DFT results

[M05] K3OI (space group P4/mmm): calculated band gap = 3.23 eV
[rVV10] ordered TiSSe0.5Te0.5 (space group P3m1): average volume per atom = 22.2 Å^3/atom
[PET-OMat-S (machine-learned potential)] ordered Hg0.8Cd0.2Se0.4Te0.6 (space group Imm2): lowest zone-center optical phonon frequency (negative if imaginary) = 21.43 1/cm
[PBEsol] CaLaS2 (space group P4/mmm): elastic tensor component C13 = 22.64 GPa, elastic tensor component C33 = 181.4 GPa, elastic tensor component C44 = 28.87 GPa, Poisson's ratio (Hill) = 0.262, vL (polycrystal) = 5.594 km/s, transverse acoustic velocity vT in polycrystalline form = 3.177 km/s
[EAM (force field)] Al8CoTi2 (space group P4/mmm) (remark: without LO-TO splitting): highest-frequency Γ mode without LO–TO splitting = 298 1/cm
[LDA] MgO (space group Fm-3m), +2% [001] uniaxial strain: E(ε) − E(0) = 2.901 meV/atom, uniaxial stress (tension positive) = 4.984 GPa
[r2SCAN-L] PtCu3 (space group Pm-3m), -1.2% biaxial strain in the (001) plane: average volume per atom = 12.7 Å^3/atom
[PBEsol] SnVO2 (space group R-3m): magnetization M = 0.47 μ_B/atom
[r2SCAN+D3(BJ)-ATM] AlCdCuTe3 (space group Cm): E_f = -0.43 eV/atom
[PBEsol] NiSrSeO6 (space group P312): average volume per atom = 12.3 Å^3/atom
[PET-OMat-S (machine-learned potential)] ordered CuGaSe1.5S0.5 (space group C2): average volume per atom = 21.7 Å^3/atom
[HSE06+D3(BJ)] Bi4Sb2S3 (space group P-3m1): lowest zone-center optical phonon frequency (negative if imaginary) = -39.40 1/cm
[DD-r2SCANH] HfCs2Br6 (space group Fm-3m), at the lattice parameters of Cs2HfI6: calculated band gap = 6.55 eV
[LDA] SiP (space group R-3m): calculated band gap = 0.33 eV; vs measured: SiP (Cmc21): band gap = 1.71 eV
[SCAN+rVV10] SnNi2 (space group P4/nmm): density of states within about 0.2 eV of the Fermi energy = 0.538 states/eV per atom
[B3PW91] Ga5NP3As (space group Imm2): calculated band gap = 1.65 eV